Calculated properties

Q: What does HSE give for CaCoPtSi2 (space group I-4m2)?
A: The electronic DOS in a window of about ±0.2 eV centered on the Fermi energy is 0.369 states/eV per atom, the spin polarisation of the electronic states near the Fermi level is 0.70 % and the largest on-site spin moment is 1.770 μB.

Task: estimate the GGA-PBEsol result for TiPdAu6 (space group C2/m) (-2% uniaxial strain along [100]).
Answer: calculated band-gap energy 0.00 eV

Q: What does r²SCAN give for Al2Fe2Ir2MnTi (space group No. 82) (remark: doubtful: the cells may be in different spin or electronic states, so their differences needn't come from the stated change)?
A: The net spin moment is 0.86 Bohr magnetons per atom.

Q: What does PET-OMAD-S (machine-learned potential) give for MoO8V2 (space group No. 35) (under biaxial strain of -1% in the (010) plane)?
A: The atomic volume is 12.8 Å³ per atom.
When unstrained MoO8V2 (Cmm2) is measured, the volume is 13.18 Å³/atom (diffraction).

Q: What does r2SCAN+D3(BJ) give for C6H8N2 (space group No. 14) (under 3 GPa) (remark: without LO-TO splitting)?
A: The highest optical phonon frequency at Γ is 3172 cm-1.

Task: estimate the MACE-MPA-0 (machine-learned potential) result for GeSi5Y4 (space group No. 12) (uniaxial [001] strain of -0.5%).
Answer: atomic volume 20.3 Å³ per atom

Task: estimate the DFT-LDA result for Br6CdGe2 (space group No. 12).
Answer: m_e* 0.44 m_0

Q: What does r²SCAN give for monoclinic BaBiO3 (space group C2/m) (+3% uniaxial strain along [001])?
A: The atomic volume is 16.8 Å³ per atom.
As measured, unstrained BaBiO3 (C2/m) has a volume of 16.42 Å³/atom (diffraction).

Task: estimate the GGA-PBEsol result for CsHgTlCl6 (space group P312) (+1% uniaxial strain along [11-20]).
Answer: E(ε) − E(0) 0.084 meV atom⁻¹ and uniaxial stress σ (positive in tension) 0.087 GPa

Q: What does MGGAC give for Al3Co4Ti (space group No. 139) (under 12 GPa)?
A: The net spin moment is 0.16 Bohr magnetons per atom.

Task: estimate the DFT-LDA result for Co4PbSc5 (space group No. 123).
Answer: net spin moment 0.00 Bohr magnetons per atom

Q: What does PBEsol+DMFT give for H6VO3F3 (space group R3m)?
A: The largest screened d-shell local moment in the paramagnetic phase is 1.979 μB and the largest instantaneous d-electron local moment is 2.126 μB.